Formula  Symmetry  Case  Theory  Result  experimental value
MgZnO2  P3m1  +0.8% biaxial strain in the (0001) plane  rigid-ion Morse (force field)  cell volume per atom 11.9 A^3/atom  -
Co$_{4}$Hf$_{5}$Ni  P4/mmm  (001) biaxial strain, ε$_{∥}$ = +3%, ε$_{⊥}$ = 0  LDA  density of states within about 0.2 eV of the Fermi energy 1.039 states/eV per atom; largest atomic spin magnetic moment 0.000 μB  -
ordered Cd$_{0.625}$Zn$_{0.375}$S$_{0.125}$Se$_{0.875}$  R3m  -  PBEsol  harmonic average of the effective mass of holes over crystal directions 0.223 mₑ  -
CdI2-type FeBr2  P-3m1  +1% uniaxial strain along [11-20]  r2SCAN  magnetization M 1.33 μB/atom  unstrained FeBr2 (P-3m1): saturation moment per atom = 1.416 μB (in a saturating field, 4.2 K, magnetization above the metamagnetic transition at 3.15 T)